a GaCoMn(100) slab (I4mm, No. 107) (t$_{film}$ = 5.9 Å) was studied in HSE12, where its calculated band gap equals 0.00 eV. Within MS-B86bl, the (010) surface of CsHgFCl2 (P21/m) (9.0 Å film) (remark: doubtful: it includes the strain energy of another functional's geometry) is found to have a surface energy per unit area of -0.02 J m⁻². a Sn$_{2}$NiAuBa(100) slab (P4/nmm, No. 129) (t$_{film}$ = 4.7 Å) was studied in SCAN+rVV10 (remark: doubtful), where its density of states within about 0.2 eV of the Fermi energy equals 0.439 states/eV per atom. The (010) surface of Zr3Ir2NiZnAl2 (Amm2) (12.2 Å film) was studied in HSE06, where its density of states within about 0.2 eV of the Fermi energy equals 0.525 states/eV per atom. Within r²SCAN, a Co$_{2}$RhSc$_{3}$Ge$_{3}$(010) slab (Amm2, No. 38) (t$_{film}$ = 5.5 Å) is found to have a work function φ of 3.44 eV. Within HISS, a (10-10) film of Zr6VGa2 (about 13 Å thick (on the ordered crystal's own axes), with Al for the outermost Ga) is found to have a density of states within about 0.2 eV of the Fermi energy of 0.549 states/eV per atom, a degree of spin polarisation around E$_{F}$ of -28.78 % and a max. atomic spin moment m$_{s}$ of 2.003 Bohr magnetons. Within PBEsol, a Pt$_{2}$Ca$_{5}$(001) slab (C2/c, No. 15) (t$_{film}$ = 11.2 Å) is found to have a work function φ of 2.96 eV. Within r²SCAN, a neutral F vacancy (next to 1 Cr) in Na2NiCrF7 (Imma) (44-atom cell, from the pure elements) (remark: not the ground state) is found to have a ΔE$_{f}$ of 5.37 eV. A neutral Ba vacancy (10-fold site) in NaBa2Ni3O6 (Fmmm) (24-atom cell, from the pure elements) was studied in PBEsol, where its ΔE$_{f}$ equals 6.75 eV. Within HSE12, a (10$\bar{1}$1) thin film of SrO (slab thickness of about 15 Å) is found to have a conduction band minimum below the vacuum level of 2.11 eV. Mo2Al (P-3m1) was studied in LDA, where its density of states within about 0.2 eV of the Fermi energy equals 0.520 states/eV per atom and its average v$_{F}$ equals 5.807 10⁵ m/s. The Au$_{Nb}$ defect in 1T-NbS$_{2}$ (1 in every 9 substituted) was studied in rVV10, where its substitutional energy equals 4.32 eV. Within PBEsol, NbLuSi (P4/nmm, No. 129) is found to have a density of states within about 0.4 eV of the Fermi energy of 0.762 states/eV per atom, an elastic tensor component C$_{11}$ of 129.4 GPa, an elastic tensor component C$_{12}$ of 150.0 GPa, an elastic tensor component C$_{13}$ of 72.53 GPa, an elastic tensor component C$_{33}$ of 230.0 GPa and an elastic tensor component C$_{44}$ of 69.77 GPa. Within HSE03+SOC, an AuAsTe(010) slab (Cm, No. 8) (t$_{film}$ = 6.0 Å) is found to have a calculated minimum direct band gap of 0.461 eV. Within LDA, the S$_{Sb}^{0}$ defect (site 3 of 3) in a sheet of Sb$_{6}$STe$_{8}$ (30-site supercell) (remark: doubtful) is found to have a work function φ of 5.34 eV. Within r2SCAN+rVV10, a CuCsF$_{3}$(100) slab (P4/mbm, No. 127) (t$_{film}$ = 12.9 Å) is found to have an ionization energy of 6.49 eV. Within r²SCAN, the Mn$_{As}^{0}$ defect (next to 3 Mn and 6 Nb) in MnNbAs (P$\bar{6}$2m, No. 189) (27-site supercell) (remark: not the ground state; doubtful) is found to have a mean outward NN displacement Δr around the defect of -0.021 Å and a greatest distance moved by any host atom of 0.072 Å. The V$_{Sc}^{0}$ defect in Sc$_{2}$C$_{3}$N$_{6}$ (C2/m, No. 12) (33-atom host supercell, chemical potentials taken from the elemental phases) was studied in PBEsol, where its ΔE$_{f}$ equals 10.11 eV. Within PET-MAD-S 1.6 (machine-learned potential), BiSc$_{2}$S (C2/m, No. 12) is found to have an incompressibility of 78 GPa. a CuPdSrAsSb(100) slab (P4/nmm, No. 129) (t$_{film}$ = 4.5 Å) was studied in PBEsol+DMFT, where its largest lasting magnetic moment of any d shell in the paramagnetic regime equals 0.019 Bohr magnetons, its largest instantaneous d-electron local moment equals 0.652 Bohr magnetons and its m*/m$_{band}$ equals 1.006. an ordered Cd$_{0.8}$Zn$_{0.2}$Se(11$\bar{2}$0) slab (R3m, No. 160) (t$_{film}$ = 6.3 Å) was studied in LDA (remark: doubtful: it includes the strain energy of another functional's geometry), where its surface energy per unit area equals 0.44 J m⁻². Within r2SCAN+D3(BJ), the Pb$_{Ga}$ defect in Ga$_{2}$La (Fd$\bar{3}$m, No. 227) (dopant: Pb, 25%) is found to have a density of states within about 0.4 eV of the Fermi energy of 0.475 states/eV per atom. Experimentally, MoCaO4 (I41/a) has a band gap of 4.5 eV (tetragonal scheelite, single crystal, optical absorption). scheelite-type MoCaO$_{4}$ (I4$_{1}$/a, No. 88) was studied in MS0, where its calculated width of the largest electronic gap close to E$_{F}$ equals 3.924 eV and its calculated electronic gap between occupied and empty levels equals 3.924 eV. The V$_{Ti}^{0}$ defect in TiSi$_{4}$C$_{5}$ (Imm2, No. 44) (50-site supercell) was studied in r2SCAN+rVV10, where its net spin magnetisation per cell equals 2 Bohr magnetons and its max. atomic spin moment m$_{s}$ equals 0.481 Bohr magnetons. Within PBEsol, ordered CsAg$_{2}$Br$_{0.5}$Cl$_{2.5}$ (Amm2, No. 38) is found to have a CBM effective mass of 0.41 m_e. Experimentally, In2S3 (γ, P-3m1) has a refractive index of 2.84 (300 K, Sb-doped). In$_{2}$S$_{3}$ (Cc, No. 9) was studied in HSE03, where its strong optical absorption onset E$_{onset}$ at 10 μm⁻¹ equals 3.497 eV, its reflectance R at λ = 589 nm equals 18.65 %, its refractive index at a wavelength of 589 nm equals 2.521, its optical extinction coefficient at a wavelength of 589 nm equals 0.000, its refractive index at a wavelength of 193 nm equals 2.357 and its optical extinction coefficient at a wavelength of 193 nm equals 1.790. Within vdW-DF3-opt1, a BaSO$_{4}$(100) slab (Pnma, No. 62) (t$_{film}$ = 8.8 Å) is found to have a conduction band minimum below the vacuum level of 1.41 eV. The (10-10) surface of La2Cu3Ga6 (P-62m) (13.1 Å film) was studied in r²SCAN (remark: doubtful: the cells may differ in a second way, such as a distortion that only some of them made, so their differences needn't come from the stated change), where its surface energy per unit area equals 1.18 J m⁻². Experiment gives Sb2Se1.5Te1.5 (alloy) an optical gap of 0.09 eV (optical properties). Within HSE06@PBE, ordered Sb$_{2}$Se$_{1.5}$Te$_{1.5}$ (Cm, No. 8) (remark: doubtful: a single step from semilocal orbitals may not be sound here) is found to have a calculated band gap of 0.20 eV. Within r²SCAN, a (10$\bar{1}$0) thin film of SnTi$_{6}$Sb$_{2}$ (film thickness ~12 Å, plane indexed on the ordered lattice, Zr replacing the outermost Ti atoms) (remark: doubtful: the cells may be in different spin or electronic states, so their differences needn't come from the stated change) is found to have a work function φ of 3.56 eV. Within r²SCAN, the Ir$_{Cd}$ defect in CdAs$_{2}$ (I4$_{1}$22, No. 98) (1 in every 8 substituted) is found to have a lattice constant a of 8.018 Å, a unit-cell parameter c of 4.618 Å, a ⟨d$_{NN}$⟩ (dopant site, 4-fold coordination) of 2.432 Å and a ΔV/V (per-atom volumes) of -2.713 %. Within r²SCAN, a (001) thin film of NiCo$_{2}$ (approx. thickness: 10 Å, orientation: {100} (parent cubic basis), substitution: Ru for outermost Co) (remark: doubtful) is found to have a density of states within about 0.2 eV of the Fermi energy of 0.889 states/eV per atom and a degree of spin polarisation around E$_{F}$ of -65.58 %.